{"compound": "Li2YBiTe4 (lithium yttrium bismuth telluride)", "space_group": "P2/m, no. 10", "method": "DFT (PBEsol)", "calculated largest energy gap near the Fermi level [eV]": 1.262, "calculated energy separation between the highest filled and lowest empty states [eV]": 1.262}
{"compound": "dimagnesium silicate", "space_group": "P-3m1, no. 164", "system": "hafnium dopant on a magnesium site (site 2 of 2), substitution level 1/12", "observed": "undoped Mg2SiO4 (forsterite, Pnma): band gap = 8.4 eV (single crystal)", "method": "hybrid DFT (HSE06)", "calculated largest energy gap near the Fermi level [eV]": 5.646, "calculated energy separation between the highest filled and lowest empty states [eV]": 0.954}
{"compound": "Na2SVO4F3", "space_group": "P-1", "method": "CAM-B3LYP", "remark": "doubtful", "calculated largest energy gap near the Fermi level [eV]": 6.986}
{"compound": "SrB2MnO6", "space_group": "R-3", "system": "Se substituting for O, 1 in 24", "method": "hybrid DFT (HSE06)", "calculated largest energy gap near the Fermi level [eV]": 2.293, "calculated energy separation between the highest filled and lowest empty states [eV]": 2.293, "net spin magnetisation per cell [μB]": 12, "maximum spin magnetic moment on a single atom [μB]": 2.897}
{"compound": "Sr2CoTeO6", "space_group": "P21/c", "observed": "ordered moment = 2.25 μB (for Co, 4 K, neutron powder diffraction)", "method": "CAM-B3LYP", "calculated largest energy gap near the Fermi level [eV]": 6.320, "calculated energy separation between the highest filled and lowest empty states [eV]": 6.320, "maximum spin magnetic moment on a single atom [μB]": 2.697}
{"compound": "BiSAt", "space_group": "P21/m, no. 11", "method": "DD-PBE0", "calculated largest energy gap near the Fermi level [eV]": 1.887, "calculated energy separation between the highest filled and lowest empty states [eV]": 1.887}
{"compound": "orthorhombic lanthanum indium oxide", "space_group": "Pnma, no. 62", "system": "yttrium dopant on an indium site, substitution level 1/8", "method": "DD-PBE0+SOC", "calculated largest energy gap near the Fermi level [eV]": 5.133, "calculated energy separation between the highest filled and lowest empty states [eV]": 5.133}
{"compound": "W3MoS2Se6", "space_group": "Cm, no. 8", "method": "GFN1-xTB (tight binding)", "remark": "doubtful: it relaxed to a cell whose proportions differ from the given one's by over 8%", "calculated largest energy gap near the Fermi level [eV]": 1.386, "calculated energy separation between the highest filled and lowest empty states [eV]": 1.386}
{"compound": "CuIrS2 (copper iridium sulfide)", "space_group": "P21/m, no. 11", "system": "platinum dopant on an iridium site, substitution level 1/8", "method": "hybrid DFT (HSE06)", "remark": "doubtful", "calculated largest energy gap near the Fermi level [eV]": 1.255, "calculated energy separation between the highest filled and lowest empty states [eV]": 0.000}
{"compound": "ReSSe", "space_group": "I-4m2, no. 119", "system": "neutral interstitial hydrogen, periodic cell with 24 atoms", "observed": "undoped ReSSe (alloy, P-1): optical gap = 1.39 eV (exciton peak in optical absorption)", "method": "HSEsol", "calculated largest energy gap near the Fermi level [eV]": 0.681, "calculated energy separation between the highest filled and lowest empty states [eV]": 0.000}
{"compound": "Sc4C3", "space_group": "I-43d", "system": "Sr substituting for Sc, 1 in 16", "method": "optPBE-vdW", "calculated largest energy gap near the Fermi level [eV]": 0.506, "calculated energy separation between the highest filled and lowest empty states [eV]": 0.000}
{"compound": "HfSiC2", "space_group": "Pmc21, no. 26", "system": "neutral vacancy on the silicon sublattice, periodic cell with 32 atoms", "method": "hybrid DFT (HSE06)", "calculated largest energy gap near the Fermi level [eV]": 1.105, "calculated energy separation between the highest filled and lowest empty states [eV]": 1.105}
{"compound": "lithium niobate-type zinc metagermanate", "system": "zirconium dopant on a zinc site, substitution level 1/8", "method": "hybrid DFT (HSE06)", "calculated largest energy gap near the Fermi level [eV]": 3.306, "calculated energy separation between the highest filled and lowest empty states [eV]": 3.306}
{"compound": "silicon(IV) sulfide", "space_group": "P21/c, no. 14", "system": "iodine dopant on a sulfur site (site 2 of 2), substitution level 1/24", "method": "r2SCAN+D4", "calculated largest energy gap near the Fermi level [eV]": 1.778, "calculated energy separation between the highest filled and lowest empty states [eV]": 1.128}
{"compound": "TlGeVCl6", "space_group": "P312, no. 149", "system": "neutral vacancy on the chlorine sublattice, periodic cell with 27 atoms", "method": "hybrid DFT (HSE06)", "remark": "doubtful", "calculated largest energy gap near the Fermi level [eV]": 1.084}
{"compound": "cadmium silicon diphosphide", "space_group": "I-42d, no. 122", "system": "antimony dopant on a phosphorus site, substitution level 1/16", "observed": "undoped CdSiP2 (chalcopyrite, I-42d): band gap = 2.2 eV (298 K)", "method": "DD-RSH-CAM", "calculated largest energy gap near the Fermi level [eV]": 1.882, "calculated energy separation between the highest filled and lowest empty states [eV]": 1.882}
{"compound": "InAlB4N6", "space_group": "P3m1, no. 156", "method": "HISS", "calculated largest energy gap near the Fermi level [eV]": 1.686, "calculated energy separation between the highest filled and lowest empty states [eV]": 1.686}
{"compound": "Ag3SbF12", "space_group": "P-1, no. 2", "method": "M06-SX", "calculated largest energy gap near the Fermi level [eV]": 1.693, "calculated energy separation between the highest filled and lowest empty states [eV]": 0.100}
{"compound": "BaCa2ZnSe4 (barium calcium zinc selenide)", "space_group": "Cmcm, no. 63", "method": "LDA+U", "calculated largest energy gap near the Fermi level [eV]": 1.643, "calculated energy separation between the highest filled and lowest empty states [eV]": 1.643}
{"compound": "Na4NiTeO6", "space_group": "P-1, no. 2", "system": "neutral vacancy on the oxygen sublattice (site 3 of 6), periodic cell with 48 atoms", "method": "DFT (r2SCAN)", "calculated largest energy gap near the Fermi level [eV]": 2.249, "calculated energy separation between the highest filled and lowest empty states [eV]": 2.249}
{"compound": "hafnium trisulphide", "space_group": "P21/m, no. 11", "observed": "optical gap = 1.95 eV (ZrSe3 type, diffuse reflectance spectroscopy)", "method": "MS1", "calculated largest energy gap near the Fermi level [eV]": 1.394, "calculated energy separation between the highest filled and lowest empty states [eV]": 1.394}
{"compound": "Ba2Pd4SbS7", "space_group": "P1, no. 1", "system": "middle pair", "method": "hybrid DFT (HSE06)", "calculated largest energy gap near the Fermi level [eV]": 0.599, "calculated energy separation between the highest filled and lowest empty states [eV]": 0.599}
{"compound": "In8P5As3", "space_group": "P3m1, no. 156", "system": "neutral vacancy on the indium sublattice (site 6 of 8), periodic cell with 48 atoms", "method": "MGGAC", "remark": "doubtful: the moment doesn't fit the electron count, so bands are partly filled on this k-mesh", "calculated largest energy gap near the Fermi level [eV]": 0.694, "calculated energy separation between the highest filled and lowest empty states [eV]": 0.000}
{"compound": "Y2Si2O7", "space_group": "P21/m", "system": "S substituting for O (site 5 of 5), 1 in 28", "method": "hybrid DFT (HSE06)", "calculated largest energy gap near the Fermi level [eV]": 6.319, "calculated energy separation between the highest filled and lowest empty states [eV]": 6.319}
{"compound": "TiSi5C6", "space_group": "R3, no. 146", "system": "neutral antisite carbon on the silicon sublattice (site 1 of 3), periodic cell with 48 atoms", "method": "hybrid DFT (HSE06)", "remark": "doubtful: the cell isn't fully relaxed", "calculated largest energy gap near the Fermi level [eV]": 2.708, "calculated energy separation between the highest filled and lowest empty states [eV]": 2.708}
{"compound": "chalcopyrite zinc tin diarsenide", "space_group": "I-42d, no. 122", "system": "phosphorus dopant on an arsenic site, substitution level 1/16", "observed": "undoped ZnSnAs2 (I-42d): band gap = 0.7 eV (polycrystal, thermal gap from Arrhenius slope of high-temperature conductivity)", "method": "hybrid DFT (HSE06)", "calculated largest energy gap near the Fermi level [eV]": 0.755, "calculated energy separation between the highest filled and lowest empty states [eV]": 0.755}
{"compound": "LuH2O2Cl", "space_group": "Pnma, no. 62", "method": "DD-RSH-CAM", "calculated largest energy gap near the Fermi level [eV]": 8.245, "calculated energy separation between the highest filled and lowest empty states [eV]": 8.245}
{"compound": "CdHgSeTe", "space_group": "P-4m2", "system": "Zn substituting for Cd, 1 in 8", "method": "HISS", "calculated largest energy gap near the Fermi level [eV]": 0.852, "calculated energy separation between the highest filled and lowest empty states [eV]": 0.852}
{"compound": "Ba2La2ZnW2O12", "space_group": "R-3, no. 148", "observed": "band gap = 3.75 eV (powder, diffuse reflectance)", "method": "hybrid DFT (HSE06)", "calculated largest energy gap near the Fermi level [eV]": 4.747, "calculated energy separation between the highest filled and lowest empty states [eV]": 4.747}
{"compound": "Zr3GeO8", "space_group": "I-42m, no. 121", "system": "molybdenum dopant on a zirconium site (8-fold site), substitution level 1/6", "method": "hybrid DFT (HSE06)", "calculated largest energy gap near the Fermi level [eV]": 2.746, "calculated energy separation between the highest filled and lowest empty states [eV]": 2.746, "net spin magnetisation per cell [μB]": 2, "maximum spin magnetic moment on a single atom [μB]": 1.709}
{"compound": "Bi3TaO7 (bismuth tantalum oxide)", "space_group": "C2221, no. 20", "method": "DFT (r2SCAN)", "calculated largest energy gap near the Fermi level [eV]": 2.756, "calculated energy separation between the highest filled and lowest empty states [eV]": 2.756}
{"compound": "SiC", "space_group": "P3m1", "system": "Te substituting for Si (site 4 of 5), 1 in 20", "observed": "undoped SiC (α, P63mc): band gap = 2.99 eV (300 K, indirect)", "method": "GFN1-xTB (tight binding)", "calculated largest energy gap near the Fermi level [eV]": 1.227, "calculated energy separation between the highest filled and lowest empty states [eV]": 0.000}